Computed values

| Crystal | Space group | Case | Theory | Remark | Result | lab value |
|---|---|---|---|---|---|---|
| WReS4 | - | sheet | PBE+rVV10L | - | work function Φ 4.34 eV | - |
| C3PbSi3Sn | Cm | - | DFT-PBEsol | - | volumetric mass density 6.062 g/cm³; ⟨dNN⟩ 2.008 Å; a-axis lattice constant 15.45 Å; b-axis length 3.154 Å; c-axis length 5.309 Å; ∠(a, c) of the conventional cell 109.1 degrees | - |
| h-tungstic oxide | P6/mmm | - | PET-OMAD-S (machine-learned potential) | - | Hill shear modulus 111.2 GPa; polycrystalline Young's modulus (Hill) 275.8 GPa; C11 371.2 GPa; C12 86.54 GPa; C13 30.94 GPa; C33 567.8 GPa | - |
| Fe2ZrWO8 | Amm2 | - | LDA+U | not the ground state | maximum local spin moment 4.220 μ_B | - |
| zirconium pentatelluride | - | two-dimensional crystal, in-plane strain: +0.75%, biaxial | DFT-PBE | doubtful | work function Φ 4.45 eV | - |
| BeBi2Ge | P3m1 | - | hybrid DFT (HSE06) | - | calculated bandgap 0.00 eV | - |
| Sb2SSeTe | - | sheet, +4.5% biaxial strain in its plane | r2SCAN+D3(BJ) | doubtful | EA 4.66 eV | - |
| CdHgSTe | P3m1 | - | vdW-DF-C09 | without LO-TO splitting | top zone-centre optical mode 266 cm-1 | - |
| double perovskite BYNO | - | - | DFT-PBEsol | doubtful | electron band mass 0.66 m_e | - |
| sodium lithium fluoride Na5LiF6 | C2/m | -1.5% uniaxial strain parallel to [100] | DFT-PBEsol | - | electron band mass 0.58 m_e | - |
| intermetallic NaZn2Al2 | I4/mmm | - | DFT (LDA) | - | density of states N(E) averaged over approximately EF ± 0.2 eV 0.372 states/eV per atom | - |
| cubic trivanadium silicide | - | (001) biaxial strain, ε = +2% | DFT-PBE | - | volumetric mass density 5.659 g/cm³; ⟨dNN⟩ 2.398 Å; distance from vanadium to the closest atom in its first coordination shell 2.308 Å; maximum first-shell V–neighbour separation r_max 2.932 Å; lattice strain perpendicular to the (001) planes -1.858 % | unstrained V3Si (Pm-3n): density = 5.67 g/cm³ (X-ray) |
| tetragonal bismuthyl iodide | P4/nmm | - | PBE+D3(BJ) | - | atomic volume 24.3 Å³/atom | volume = 24.34 Å³/atom (295 K, diffraction) |
| BaCaTi2O6 | P4mm | +2% uniaxial strain along [110] | DFT-PBE | - | atomic volume 12.8 Å³/atom | - |
| Ge2O7SnZn | C2 | - | DFT-PBEsol | - | atomic volume 12.3 Å³/atom | - |
| hafnium niobium titanium silicide HfNbTi2Si4 | Pmmm | 2.5 GPa | DFT (r2SCAN) | - | density of states N(E) averaged over approximately EF ± 0.2 eV 0.506 states/eV per atom | - |
| sodium lanthanum tin oxide NaLaSn2O6 | P4/mmm | 12 GPa | revPBE+U | - | C33 343.3 GPa; C44 60.57 GPa | - |
| hafnium tin oxide HfSnO4 | P21/c | +2% uniaxial strain parallel to [001] | DFT-PBEsol | - | maximum first-shell Hf–neighbour separation r_max 2.081 Å; mean lateral strain ε_lat -0.712 % | - |
| intermetallic FeCo2Ni | P4/mmm | (100) biaxial strain, ε = +1% | DFT-PBEsol | - | density of states N(E) averaged over approximately EF ± 0.2 eV 0.902 states/eV per atom; ⟨vF⟩ 3.079 10⁵ m/s; spin polarisation near the Fermi level -60.29 %; maximum local spin moment 2.600 μ_B; strain-induced change in total energy 1.297 meV per atom; average in-plane normal stress (+ tensile, − compressive) 2.188 GPa | - |
| gallium aluminum antimonide Ga2AlSb3 | P3m1 | - | revPBE | doubtful: the gap is so narrow that the bands may be crossed or inverted | calculated bandgap 0.10 eV | - |
| tin zinc oxide SnZn3O4 | Cm | - | MACE-MPA-0 (machine-learned potential) | - | frequency of the lowest Γ-point optical mode (negative values denote imaginary frequencies) 44.29 cm-1 | - |
| zirconium aluminum carbide Zr3Al3C5 | P63/mmc | - | DFT-PBEsol | - | formation energy from the elements -0.61 eV per atom | - |
| LN | R3c | 12 GPa | DFT-PBE | - | calculated bandgap 3.63 eV | LiNbO3 (R3c): optical gap = 3.9 eV (single crystal, 298 K, approximate, absorption edge near 320 nm, undoped, unreduced) |
| calcium platinum oxide Ca4PtO6 | R-3c | - | DFT-PBE | doubtful: it includes the strain energy of another functional's geometry | formation energy from the elements -2.31 eV per atom | - |
| Ge3N8Si3 | R3 | - | PET-OMAD-S (machine-learned potential) | without LO-TO splitting | top zone-centre optical mode 894 cm-1 | - |
| SrCd2Ge2 | I4/mmm | on the lattice of SrZn2Ge2 | optB88-vdW | - | density of states N(E) averaged over approximately EF ± 0.2 eV 0.312 states/eV per atom | - |
| scandium gold cadmium germanide Sc2AuCdGe2 | Pmm2 | - | MACE-MPA-0 (machine-learned potential) | - | frequency of the lowest Γ-point optical mode (negative values denote imaginary frequencies) 28.13 cm-1 | - |
| zircon-type lutetium orthophosphate | - | - | HSE06@PBE | - | calculated bandgap 8.00 eV | optical gap = 8.6 eV (host exciton creation energy) |
| Sr4Ti3O10 | I4/mmm | -0.8% uniaxial strain along [100] | DFT-PBEsol | - | mh* (harmonic average over directions) 1.443 m_e; strain-induced change in total energy 0.751 meV per atom; uniaxial normal stress (compression negative) -2.206 GPa | - |
| intermetallic Ti2CrPt | Fm-3m | in the Ti2MoPt lattice | LDA (VWN) | doubtful | density of states N(E) averaged over approximately EF ± 0.2 eV 0.379 states/eV per atom | - |
| scandium indium gallium oxide ScInGa2O6 | R3 | - | MACE-MPA-0 (machine-learned potential) | - | frequency of the lowest Γ-point optical mode (negative values denote imaginary frequencies) 140.9 cm-1 | - |
| intermetallic Ni3Cu3Sn2 | Pm | 5 GPa | DFT-PBE | - | calculated bandgap 0.00 eV | - |